DFT results

AuCu3-type Tl$_3$Tm by r2SCAN meta-GGA -> cell volume per atom 26 Å³ per atom [lab value: volume 25.22 Å³/atom (diffraction)]
tetragonal RhNi$_2$MgN (P4/mmm, No. 123) by r2SCAN meta-GGA -> cell volume per atom 12 Å³ per atom
tetragonal GaPt$_5$Mg (P4/mmm, No. 123) by r2SCAN meta-GGA -> cell volume per atom 16 Å³ per atom
Sc2Zr4Al3N3 (C2/c) by r2SCAN meta-GGA -> cell volume per atom 16 Å³ per atom